monoclinic Ta₄Nb₂N₃ in C2/m was studied in LDA (VWN), where its calculated band gap equals 0.00 eV.
A 2D sheet of Zr₃Cl₄F₂ (-1.5% uniaxial strain in its plane, at right angles to a shortest lattice vector) was studied in PW91 (remark: doubtful), where its mean electron effective mass equals 1.03 m_e.
Within PBE, NbSn2S3Se3 in P3m1 (at 0.5 GPa) is found to have a density of states within about 0.2 eV of the Fermi level of 0.263 states/eV per atom.
Within PBE, orthorhombic W₂MoSi₆ in C222 is found to have a longest distance from W to its first shell of neighbours of 2.684 Å.
cubic CsHgCl3 in Pm-3m (+1.5% uniaxial strain along [110]) was studied in PBE, where its lowest optical phonon at the zone centre (negative if imaginary) equals 33.40 cm⁻¹.
In the lab, SrMn2As2 (trigonal CaAl2Si2-type, P-3m1) shows an ordered moment of 3.6 μB (for Mn, neutron diffraction). SrMn2As2 in P-3m1 (spins alternating (11-20) planes) was studied in LDA, where its largest spin moment on one atom equals 3.314 μB.
β-BiI (+2.4% biaxial strain in the (100) plane) was studied in LDA (remark: doubtful: the gap is so narrow that the bands may be inverted), where its hole mass (harmonic mean over directions) equals 0.147 m_e.
In experiments on unstrained LiGaGe (P63mc), a = 4.175, c = 6.783 Å (X-ray diffraction). In experiments on unstrained LiGaGe (hexagonal, P63mc), the density is 4.84 g/cm³ (from lattice constants). Within PBEsol, hexagonal LiGaGe in P6₃mc (-2% biaxial strain in the (0001) plane) is found to have a lattice constant a of 4.112 Å, a lattice constant c of 6.827 Å, a density of 4.960 g/cm³, a mean distance to the nearest neighbour of 2.566 Å, a shortest distance from Ga to its first shell of neighbours of 2.503 Å and a longest distance from Ga to its first shell of neighbours of 2.733 Å.
As measured, NaCl (Fm-3m) at ambient pressure has a band gap of 8.97 eV. Within r2SCAN, rock-salt NaCl in Fm-3m (at 4 GPa) is found to have a calculated smallest direct gap of 6.563 eV.
trigonal Ru₄Ir₃ in P3m1 (at 12 GPa) was studied in PBEsol, where its density of states within about 0.4 eV of the Fermi level equals 0.827 states/eV per atom.
orthorhombic Pb₃ZrTi₂O₉ in Pmm2 (+3% biaxial strain in the (010) plane) was studied in LDA, where its hole mass (harmonic mean over directions) equals 0.485 m_e, its energy relative to the unstrained cell equals 12.56 meV/atom and its mean in-plane stress, positive in tension equals 5.127 GPa.
orthorhombic YAgSTe in Pmm2 (-2% biaxial strain in the (001) plane) was studied in PET-OMat-S+D3(BJ) (machine-learned potential), where its volume equals 24.1 Å³/atom.
Within PBEsol, rhombohedral In₃Ga₂Sb₅ in R3m (+1.5% biaxial strain in the (0001) plane) is found to have a calculated band gap of 0.00 eV.
Within LDA, Mg3ZnO4 in P4/mmm is found to have a lowest optical phonon at the zone centre (negative if imaginary) of 151.9 cm⁻¹, a mean electronic relative permittivity of 3.570, a long-wavelength refractive index (mean over directions) of 1.889 and a birefringence (extraordinary less ordinary index) of -0.026.
When FeCo (Pm-3m) is measured, a = 2.855 Å (CsCl type (B2)) and the density is 8.23 g/cm³ (wairauite, calculated from X-ray cell). Within PBE, B2 FeCo is found to have a lattice constant a of 2.843 Å, a density of 8.297 g/cm³ and a mean distance to the nearest neighbour of 2.462 Å.
When VSe (P63/mmc) is measured, the volume is 16.59 Å³/atom (diffraction). Within PBEsol, VSe in Cmcm is found to have a volume of 16.8 Å³/atom.
In the lab, HfO2 (tetragonal, P42/nmc) shows a density of 10.1 g/cm³. Within PBE, HfO2 in P42/nmc is found to have a lattice constant a of 3.589 Å, a lattice constant c of 5.229 Å and a density of 10.38 g/cm³.
trigonal La₂YScO₆ in P3m1 was studied in PBE, where its density equals 5.800 g/cm³, its mean distance to the nearest neighbour equals 2.294 Å, its lattice constant a equals 3.777 Å, its lattice constant c equals 11.76 Å and its mean distance from the Sc site to its 4 nearest neighbours equals 2.173 Å.
Within MS2, GaAl2As3 in P3m1 (+1.6% uniaxial strain along [1-100]) is found to have a hole mass (harmonic mean over directions) of 0.214 m_e, an energy relative to the unstrained cell of 2.149 meV/atom and a uniaxial stress, positive in tension of 1.870 GPa.
Within MACE-MPA-0 (machine-learned potential), orthorhombic Be₃ZnO₄ in Amm2 is found to have a lowest optical phonon at the zone centre (negative if imaginary) of 106.1 cm⁻¹.
WPtPd2Si4 in Pm (on the lattice of CoPtPd2Si4) was studied in PBE, where its mean distance to the nearest neighbour equals 2.442 Å and its mean distance from the W site to its 6 nearest neighbours equals 2.480 Å.
orthorhombic HfZr₂TiSi₄ in Pmm2 was studied in PBEsol, where its density of states within about 0.2 eV of the Fermi level equals 0.421 states/eV per atom.
In the lab, SrTiO3 (cubic perovskite, Pm-3m) shows a smallest direct gap of 3.75 eV (Γ-Γ). Within PBEsol, orthorhombic SrTiO₃ in Amm2 is found to have a calculated smallest direct gap of 2.251 eV.
CuAu-ordered Ga₂AsSb (-1% uniaxial strain along [001]) was studied in PBEsol, where its volume equals 25.5 Å³/atom.